Simulation summary

We ran DFT-HSE06 on rhombohedral ordered Mg₀.₄Hg₀.₂Zn₀.₄Te [R3m] (+4.5% shear, axes [0001] and [112̄0]) (remark: without LO-TO splitting) and found that its highest zone-center phonon frequency is 282 cm⁻¹. We ran DFT-PBEsol on InPbI2Br [Cm] (on the lattice of InSnI2Br) and found that its lowest optical phonon at the zone centre (negative if imaginary) is 12.95 cm⁻¹, its mean electronic relative permittivity is 7.368 and its long-wavelength refractive index (mean over directions) is 2.715. We ran DFT-HSE06 on CaGe2O5 [P-1] (+2% biaxial strain in the (100) plane, other dimensions held) and found that its mean distance to the nearest neighbour is 1.852 Å, its shortest distance from Ge to its first shell of neighbours is 1.759 Å and its longest distance from Ge to its first shell of neighbours is 1.963 Å. When monoclinic ordered LiSn₀.₅Ge₀.₅Se₁.₅S₀.₅ [Cm] (+0.8% (100) biaxial strain) is calculated with DFT-r2SCAN, the lattice constant a is 8.475 Å, the lattice constant b is 9.696 Å, the lattice constant c is 6.144 Å, the density is 4.034 g/cm³, the mean distance to the nearest neighbour is 2.409 Å and the shortest distance from Ge to its first shell of neighbours is 2.253 Å. We ran mBEEF on cubic scandium tin carbide Sc₆Sn₂C [Fm3̄m] and found that its density of states within about 0.2 eV of the Fermi level is 1.061 states/eV per atom. When cubic V-Mo-Ru compound V₂MoRu [Fm3̄m] is calculated with SG4, the density of states within about 0.2 eV of the Fermi level is 0.478 states/eV per atom. When B1 baria (-2.4% (001) biaxial strain) is calculated with optB88-vdW, the volume is 21.4 Å³ per atom. We ran DFT-PBEsol on In4AsP3 [Pm-3m] (-2% uniaxial strain along [110]) and found that its lowest optical phonon at the zone centre (negative if imaginary) is 36.07 cm⁻¹. We ran DFT-HSE06 on WZnAl2 [I4/mmm] and found that its density of states within about 0.2 eV of the Fermi level is 0.052 states/eV per atom, its shear modulus (Hill average) is 121.4 GPa, its Young's modulus (Hill average) is 291.6 GPa, its elastic constant C11 is 280.2 GPa, its elastic constant C12 is 140.6 GPa and its elastic constant C13 is 65.41 GPa. We ran DFT-PBEsol on CdLuAlSe3Te [P1] and found that its static dielectric constant is 9.6. We ran SevenNet-0+D3(BJ) (machine-learned potential) on rhombohedral NbSe₂H [R3m] and found that its volume is 18.2 Å³ per atom. When tetragonal ordered Cs₀.₅Rb₁.₅S [P4̄m2] (constrained to the CsRb₃Se₂ lattice) is calculated with DFT-HSE06, the calculated smallest direct gap is 2.645 eV. We ran DFT (LDA) on trigonal AlSiS₃ [P3̄1m] (remark: without LO-TO splitting) and found that its highest zone-center phonon frequency is 604 cm⁻¹. When rhombohedral lanthanum titanium phosphide LaTiP₂ [R3̄m] is calculated with PET-OMAD-S (machine-learned potential), the volume is 19.8 Å³ per atom. When tetragonal AgZnAsO₄ [I4̄] (under biaxial strain of +1.5% in the (001) plane, other dimensions fixed) is calculated with DFT-HSE06, the calculated smallest direct gap is 3.472 eV. When tetragonal hafnium titanium aluminum boride HfTi₂AlB [P4/mmm] is calculated with DFT-r2SCAN, the formation energy is -0.43 eV per atom. When Nb3In (Pm-3n) at ambient pressure is measured, the volume is 18.64 Å³/atom (diffraction). When A15 Nb₃In (at 6 GPa) is calculated with SG4, the volume is 17.6 Å³ per atom. We ran MS0 on rhombohedral ordered MgHf₀.₅Ti₀.₅O₃ [R3] and found that its energy of mixing from MgTiO3 and MgHfO3 in the R-3 structure is 2.292 meV/atom. When tetragonal Si₅CGe₄ [I4̄m2] (at 12 GPa) is calculated with LDA+SOC, the calculated band gap is 0.00 eV. In the lab, BiSBr (Pnma) shows a smallest direct gap of 1.97 eV (nanostructure, diffuse reflectance). When monoclinic bismuth thiobromide (BiSBr) [P2₁/m] is calculated with DFT (LDA), the calculated smallest direct gap is 1.463 eV. When tetragonal rubidium silver carbide RbAgC₂ [P4/mmm] is calculated with DFT-HSE06, the density is 3.271 g/cm³, the mean distance to the nearest neighbour is 1.949 Å, the lattice constant a is 4.556 Å, the lattice constant c is 5.316 Å and the mean distance from the Rb site to its 8 nearest neighbours is 3.281 Å. When tetragonal Y-Ti-Cu compound YTiCu₂ [P4/mmm] is calculated with vdW-DF-cx, the volume is 16.9 Å³ per atom. When orthorhombic ordered AlAs₀.₂₅Sb₀.₇₅ [Amm2] (at 1 GPa) is calculated with DD-RSH-CAM, the calculated smallest direct gap is 1.070 eV. We ran DFT-r2SCAN on cubic dititanium carbide and found that its density of states within about 0.4 eV of the Fermi level is 0.495 states/eV per atom. We ran B3LYP on Mg2BN2Br [C2/c] and found that its calculated smallest direct gap is 5.467 eV. Experimentally, TiO2 (I41/amd) has a band gap of 3.3 eV (anatase, 298 K, stated as direct). When anatase (titanium(IV) oxide) is calculated with DFT-PBEsol, the calculated band gap is 2.10 eV. When Sc2InN3 [P-3m1] (+0.5% uniaxial strain along [0001]) is calculated with PET-OMat-S (machine-learned potential), the mean lattice thermal conductivity at 300 K is 9.584 W/(m K), the lattice thermal conductivity across the c axis at 300 K is 10.83 W/(m K), the lattice thermal conductivity along the c axis at 300 K is 7.085 W/(m K) and the mean lattice thermal conductivity at 300 K with a single isotope of each element is 9.591 W/(m K). In experiments on ZrS2 (P-3m1), the band gap is 1.68 eV (n-type). We ran HSE06+D3(BJ) on rhombohedral zirconium disulphide (ZrS₂) [R3̄m] (at 2 GPa) and found that its calculated band gap is 0.91 eV. We ran SOGGA on monoclinic Zr-Cr-Mn-Fe compound Zr₂CrMn₂Fe [C2/m] (remark: doubtful) and found that its formation energy is -0.21 eV per atom. When SO2Cl2 [Fdd2] is calculated with optB88-vdW, the calculated band gap is 3.47 eV. We ran MACE-MPA-0 (machine-learned potential) on tetragonal ordered Rb₀.₅K₀.₅MgSb [P4mm] and found that its bulk modulus is 22 GPa. When K2NiF4-type calcium orthosilicate [I4/mmm] (+1% (100) biaxial strain) is calculated with DFT-PBEsol, the static dielectric constant is 16.9.